[r2SCAN+rVV10] BiOF (space group Pnma, No. 62): density = 8.58 g/cm3, decomposition energy ΔE_d (compound minus competing phases) = 65 meV atom⁻¹, cohesion energy = 4.04 eV/atom [experimental value: BiOF (zavaritskite, P4/nmm): density = 9.21 g/cm³ (calculated from X-ray cell)]
[PBE] Ga2Pt2Ca (space group I4/mmm, No. 139), wavelength: 633, thickness: 10: chroma √(a*² + b*²) = 14, flat-surface absorptance averaged over the solar spectrum = 31 %, visible light transmittance of a film 10 nm thick = 42 %, width of the hyperbolic energy window = 0.00 eV, polarization-dependent reflectance difference (633 nm) = 7 points
[r2SCAN] ZrHfSr2O6 (space group P21/m, No. 11): mean atomic volume = 13.8 A^3/atom
[r2SCAN, of the electrons alone] FeOCl-type ZrNI: optical anisotropy Δn = 0.511, optical index n = 2.417
[HSE06+D3] Cd2LiBrCl4 (space group R3m, No. 160): calculated smallest direct band-gap energy E_g,dir = 4.43 eV, density = 3.91 g/cm3
[r2SCAN+D4] NbSeBr (space group R3m): ΔH_f = -1.06 eV/atom
[PBEsol] cubic Al3Zr: density = 4.24 g/cm3, density of states at the Fermi level = 0.44 per eV per atom [experimental value: Al3Zr (tetragonal, I4/mmm): density = 4.1 g/cm³]
[r2SCAN+rVV10] PdPbF6 (space group R-3, No. 148): ΔH_f = -1.94 eV/atom
[r2SCAN, from the optical spectrum] GaAgMg (space group Pnma, No. 62): Drude plasma frequency = 5.44 eV
[HSE06+D3] ZrSe2 (space group R-3m, No. 166): mean atomic volume = 24.6 A^3/atom
[r2SCAN] PdIrLi2 (space group Pmm2, No. 25): ΔH_f = -0.28 eV/atom
[r2SCAN+rVV10] sulphotsumoite (Bi3Te2S): density = 7.80 g/cm3, decomposition energy ΔE_d (compound minus competing phases) = 4 meV atom⁻¹, cohesion energy = 2.90 eV/atom, density of states at the Fermi level = 0.03 per eV per atom [experimental value: density = 8.13 g/cm³ (sulphotsumoite, calculated from cell, X-ray)]
[r2SCAN] BaNdO4B (space group R32, No. 155): ΔH_f = -3.23 eV/atom
[HSE06, on the structure from r2SCAN] KNa2B3O6 (space group Cc): high-frequency dielectric constant (HSE06) = 2.30
[r2SCAN] scheelite WCaO4: static dielectric constant = 10.3 [experimental value: static permittivity = 10.7 (powder, microwave permittivity measurement)]
[r2SCAN] Nb4B7 (space group P-6m2): mean atomic volume = 9.9 A^3/atom
[r2SCAN, static, by perturbation theory] CaLiBS3 (space group P-62c, No. 190): static powder d_eff = 6.00 pm/V, maximum static SHG coefficient for parallel polarizations = 8.70 pm/V
[Boltzmann equation in PET-MAD, on a structure that the potential relaxed and DFT didn't] ZnBa2O2Te (space group Cmcm, No. 63), temperature: 300: average lattice thermal conductivity at 300 K from the Boltzmann transport equation with a machine-learned potential = 1.59 W/(m·K), κ_ph at 300 K along the most thermally conductive direction, from the BTE using a machine learning potential (MLP) = 1.88 W/(m·K), κ_L along the lowest-κ direction at 300 K (MLIP, BTE) = 1.30 W/(m·K), κ_L anisotropy (max/min) at 300 K from the phonon BTE with an ML potential = 1.44, directionally averaged lattice thermal conductivity κ_L of the isotopically pure crystal at 300 K from the phonon BTE with an ML potential = 1.60 W/(m·K), MLIP-BTE average phonon linewidth normalized by frequency at 300 K = 4.8 %
[r2SCAN] ZnZr4Hf3 (space group P-6m2, No. 187): net spin moment = 0.00 μ_B/atom
[HSE06] AlInHgS4 (space group I-4, No. 82): mean atomic volume = 24.9 A^3/atom
[a learned potential, on a structure that the potential relaxed and DFT didn't] AlBe2Nb2 (space group Fdd2, No. 43): equilibrium volume V_0 from ML force field relaxation only (no DFT relaxation) = 13.32 A^3/atom, energy of formation ΔE_f from a machine-learned interatomic potential at the geometry optimized with that potential rather than DFT = -0.287 eV/atom, ML-potential decomposition energy (negative if stable, structure relaxed by the potential and not by DFT) = 16 meV atom⁻¹
[r2SCAN+rVV10] ZnBeLi2Sb2 (space group P-4m2, No. 115): density = 4.98 g/cm3, decomposition energy ΔE_d (compound minus competing phases) = 9 meV atom⁻¹, cohesion energy = 2.78 eV/atom
[r2SCAN] Ga3SbO7 (space group R-3c, No. 167): mean atomic volume = 11.1 A^3/atom
[r2SCAN+rVV10] Pa5AlSb3 (space group P63/mcm): shear modulus of elasticity = 66 GPa, Young's modulus = 165 GPa